First-principles data

| crystal | symmetry | system | lab value | method | remark | result |
|---|---|---|---|---|---|---|
| Sc3HfCu2 | P4/mmm | - | - | DFT (r2SCAN) | - | lattice constant a 3.212 Å; lattice constant c 11.06 Å; density 6.409 g/cm³; mean distance to the nearest neighbour 2.865 Å; mean distance from Hf to its 12 nearest neighbours 3.204 Å |
| trigonal AgAlSe₂ | P3m1, no. 156 | -1.5% biaxial strain in the (0001) plane | unstrained AgAlSe2 (chalcopyrite, I-42d): density = 5.07 g/cm³ (X-ray) | DFT (r2SCAN) | - | lattice constant a 3.664 Å; lattice constant c 7.191 Å; density 5.815 g/cm³; mean distance to the nearest neighbour 2.533 Å; shortest distance from Ag to its first shell of neighbours 2.535 Å; longest distance from Ag to its first shell of neighbours 2.791 Å |
| AlN | P42/mnm | at 3 GPa | AlN (P63mc) at ambient pressure: density = 3.25 g/cm³ (ceramic) | DFT (r2SCAN) | - | lattice constant a 5.252 Å; lattice constant c 3.088 Å; density 3.196 g/cm³; mean distance to the nearest neighbour 1.853 Å; shortest distance from Al to its first shell of neighbours 1.853 Å; longest distance from Al to its first shell of neighbours 1.902 Å |
| cubic PtAg₃ | Pm-3m, no. 221 | +2% uniaxial strain along [111] | - | DFT (r2SCAN) | - | lattice constant a 4.063 Å; density 12.85 g/cm³; mean distance to the nearest neighbour 2.848 Å; shortest distance from Pt to its first shell of neighbours 2.848 Å; longest distance from Pt to its first shell of neighbours 2.897 Å; mean transverse strain -0.584 % |
| Si2N2O | Cmc21 | -1.5% uniaxial strain along [001] | Si2N2O (Cmc21): a = 8.871, b = 5.491, c = 4.85 Å (diffraction, on the paper's own axes); unstrained Si2N2O (Cmc21): density = 2.8 g/cm³ (theoretical (fully dense) density) | DFT (r2SCAN) | - | lattice constant a 8.906 Å; lattice constant b 5.509 Å; lattice constant c 4.783 Å; density 2.836 g/cm³; mean distance to the nearest neighbour 1.660 Å; shortest distance from O to its first shell of neighbours 1.626 Å |
| TaPd2 | Cmcm | - | - | DFT (PBEsol) | - | lattice constant a 8.359 Å; lattice constant b 4.730 Å; lattice constant c 4.706 Å; density 14.06 g/cm³; mean distance to the nearest neighbour 2.694 Å; shortest distance from Ta to its first shell of neighbours 2.694 Å |
| epsilon1-Cu₃Ge | - | -1% uniaxial strain along [001] | Cu3Ge (Pmmn): a = 4.2 Å (on the paper's own axes) | DFT (r2SCAN) | - | lattice constant a 4.189 Å; lattice constant b 5.268 Å; lattice constant c 4.476 Å; density 8.852 g/cm³; mean distance to the nearest neighbour 2.563 Å; shortest distance from Cu to its first shell of neighbours 2.554 Å |
| orthorhombic H₂HgNCl | Pmma, no. 51 | +0.5% uniaxial strain along [010] | unstrained H2HgNCl (phase not stated): density = 5.38 g/cm³ (298 K) | HSE06+D3 | - | lattice constant a 6.787 Å; lattice constant b 4.407 Å; lattice constant c 5.062 Å; density 5.529 g/cm³; mean distance to the nearest neighbour 1.489 Å; shortest distance from Hg to its first shell of neighbours 2.085 Å |
| orthorhombic IrNi₅ | Cmmm, no. 65 | -1.5% biaxial strain in the (010) plane | - | DFT (r2SCAN) | - | lattice constant a 3.522 Å; lattice constant b 10.84 Å; lattice constant c 3.501 Å; density 12.07 g/cm³; mean distance to the nearest neighbour 2.473 Å; shortest distance from Ni to its first shell of neighbours 2.461 Å |
| monoclinic BaSrPb₄Te₆ | C2/m, no. 12 | -2.4% uniaxial strain along [010] | - | DFT (r2SCAN) | - | lattice constant a 8.210 Å; lattice constant b 13.81 Å; lattice constant c 8.192 Å; density 6.864 g/cm³; mean distance to the nearest neighbour 3.243 Å; shortest distance from Pb to its first shell of neighbours 3.200 Å |
| cubic Sr₂AlNbO₆ | Fm-3m, no. 225 | +3% uniaxial strain along [111] | unstrained Sr2AlNbO6 (Fm-3m): a = 7.786 Å (experimental cell edge) | DFT (r2SCAN) | - | lattice constant a 7.834 Å; density 5.408 g/cm³; mean distance to the nearest neighbour 2.095 Å; shortest distance from Sr to its first shell of neighbours 2.736 Å; longest distance from Sr to its first shell of neighbours 2.821 Å; mean transverse strain -0.625 % |
| SnGe2C | R3m | at 6 GPa | - | DFT (r2SCAN) | - | lattice constant a 3.707 Å; lattice constant c 18.43 Å; density 6.267 g/cm³; mean distance to the nearest neighbour 2.130 Å; shortest distance from Sn to its first shell of neighbours 2.242 Å; longest distance from Sn to its first shell of neighbours 2.242 Å |
| Ti2Sn | P63/mmc | at 12 GPa | Ti2Sn (P63/mmc) at ambient pressure: a = 4.653, c = 5.7 Å (diffraction) | DFT (r2SCAN) | - | lattice constant a 4.605 Å; lattice constant c 5.460 Å; density 7.101 g/cm³; mean distance to the nearest neighbour 2.683 Å; shortest distance from Sn to its first shell of neighbours 2.659 Å; longest distance from Sn to its first shell of neighbours 2.989 Å |
| famatinite InGa₃As₄ | - | at 3 GPa | - | hybrid DFT (HSE06) | - | lattice constant a 5.714 Å; lattice constant c 11.41 Å; density 5.562 g/cm³; mean distance to the nearest neighbour 2.450 Å; shortest distance from As to its first shell of neighbours 2.425 Å; longest distance from As to its first shell of neighbours 2.586 Å |
| OsSi4P4 | P1 | - | - | DFT (r2SCAN) | - | lattice constant a 4.962 Å; lattice constant b 5.637 Å; lattice constant c 6.192 Å; density 4.662 g/cm³; mean distance to the nearest neighbour 2.274 Å; shortest distance from P to its first shell of neighbours 2.220 Å |
| rhombohedral Si₅GeSn₄ | R3m, no. 160 | at 2 GPa | - | DFT (r2SCAN) | - | lattice constant a 4.152 Å; lattice constant c 50.76 Å; density 4.521 g/cm³; mean distance to the nearest neighbour 2.432 Å; shortest distance from Sn to its first shell of neighbours 2.557 Å; longest distance from Sn to its first shell of neighbours 2.801 Å |
| monoclinic Pd₂Te₂SeS | Pm, no. 6 | - | - | DFT (r2SCAN) | - | lattice constant a 5.001 Å; lattice constant b 3.881 Å; lattice constant c 6.713 Å; density 7.381 g/cm³; mean distance to the nearest neighbour 2.560 Å; β of the conventional cell 90.19 ° |
| monoclinic K₄H₂ClBr | P2/m, no. 10 | - | - | hybrid DFT (HSE06) | - | lattice constant a 7.509 Å; lattice constant b 4.332 Å; lattice constant c 7.560 Å; density 1.959 g/cm³; mean distance to the nearest neighbour 3.006 Å; β of the conventional cell 109.3 ° |
| orthorhombic WCoPt | Imm2, no. 44 | - | - | DFT (r2SCAN) | - | lattice constant a 2.702 Å; lattice constant b 3.702 Å; lattice constant c 8.181 Å; density 17.77 g/cm³; mean distance to the nearest neighbour 2.610 Å |
| double perovskite Sr2AlTaO6 | Fm-3m | at 8 GPa | Sr2AlTaO6 (Fm-3m) at ambient pressure: a = 7.795 Å (polycrystal) | hybrid DFT (HSE06) | - | lattice constant a 7.684 Å; density 7.015 g/cm³; mean distance to the nearest neighbour 2.057 Å; shortest distance from Al to its first shell of neighbours 1.883 Å; longest distance from Al to its first shell of neighbours 1.883 Å; change in volume -3.829 % |
| CoN | F-43m | - | a = 4.28 Å (zinc blende) | DFT (r2SCAN) | - | lattice constant a 4.214 Å; density 6.473 g/cm³; mean distance to the nearest neighbour 1.825 Å; shortest distance from N to its first shell of neighbours 1.825 Å; longest distance from N to its first shell of neighbours 1.825 Å |
| monoclinic Sr₂AgCuS₄ | C2/m, no. 12 | - | - | DFT (r2SCAN) | - | lattice constant a 8.149 Å; lattice constant b 11.14 Å; lattice constant c 4.228 Å; density 4.111 g/cm³; mean distance to the nearest neighbour 2.471 Å; β of the conventional cell 90.92 ° |
| monoclinic RbAsS₂ | Cc, no. 9 | -1% biaxial strain in the (010) plane | - | DFT (r2SCAN) | - | lattice constant a 12.99 Å; lattice constant b 6.635 Å; lattice constant c 6.180 Å; density 2.932 g/cm³; mean distance to the nearest neighbour 2.457 Å; shortest distance from Rb to its first shell of neighbours 3.197 Å |
| orthorhombic ZnGa₂O₄ | Imma, no. 74 | - | ZnGa2O4 (spinel, Fd-3m): density = 6.17 g/cm³ (single crystal) | hybrid DFT (HSE06) | - | lattice constant a 5.818 Å; lattice constant b 5.936 Å; lattice constant c 8.332 Å; density 6.205 g/cm³; mean distance to the nearest neighbour 1.913 Å; mean distance from Zn to its 6 nearest neighbours 2.077 Å |
| LaYO4 | P1 | - | - | DFT (r2SCAN) | - | lattice constant a 5.567 Å; lattice constant b 5.583 Å; lattice constant c 5.828 Å; density 5.696 g/cm³; mean distance to the nearest neighbour 2.002 Å; shortest distance from Y to its first shell of neighbours 2.211 Å |
| tetragonal ScPd₂Zn₃ | P4mm, no. 99 | - | - | DFT (r2SCAN) | - | lattice constant a 3.252 Å; lattice constant c 8.718 Å; density 8.178 g/cm³; mean distance to the nearest neighbour 2.680 Å; mean distance from Sc to its 14 nearest neighbours 2.972 Å |
| hexagonal InFeO3 | P63/mmc | at 3 GPa | InFeO3 (P63/mmc) at ambient pressure: a = 3.326, c = 12.191 Å (298 K, synchrotron X-ray powder diffraction) | DFT (r2SCAN) | not the ground state | lattice constant a 3.339 Å; lattice constant c 12.11 Å; density 6.210 g/cm³; mean distance to the nearest neighbour 2.006 Å |
| CsCdTlCl6 | P312 | +0.75% biaxial strain in the (0001) plane | - | DFT (r2SCAN) | - | lattice constant a 6.856 Å; lattice constant c 7.763 Å; density 3.481 g/cm³; mean distance to the nearest neighbour 2.718 Å; shortest distance from Cs to its first shell of neighbours 3.497 Å; longest distance from Cs to its first shell of neighbours 3.497 Å |
| rhombohedral In₅N₃As₂ | R-3m, no. 166 | - | - | DFT (PBEsol) | - | lattice constant a 3.463 Å; lattice constant c 47.18 Å; density 7.788 g/cm³; mean distance to the nearest neighbour 2.488 Å |
| Sc2InAlN4 | R-3m | -1.5% biaxial strain in the (0001) plane | - | DFT (r2SCAN) | - | lattice constant a 3.108 Å; lattice constant c 30.76 Å; density 5.571 g/cm³; mean distance to the nearest neighbour 2.181 Å; shortest distance from N to its first shell of neighbours 2.117 Å; longest distance from N to its first shell of neighbours 2.276 Å |
| RbAgSiF6 | P312 | - | - | DFT (r2SCAN) | - | lattice constant a 5.773 Å; density 3.585 g/cm³; mean distance to the nearest neighbour 1.906 Å |
| B2 PdAl | Pm-3m | - | a = 3.049 Å (CsCl type, phase stable above 1128 K), density = 7.812 g/cm³ (cubic, phase stable above 1128 K, X-ray) | DFT (r2SCAN) | - | lattice constant a 3.052 Å; density 7.795 g/cm³; mean distance to the nearest neighbour 2.643 Å; shortest distance from Pd to its first shell of neighbours 2.643 Å; longest distance from Pd to its first shell of neighbours 2.643 Å |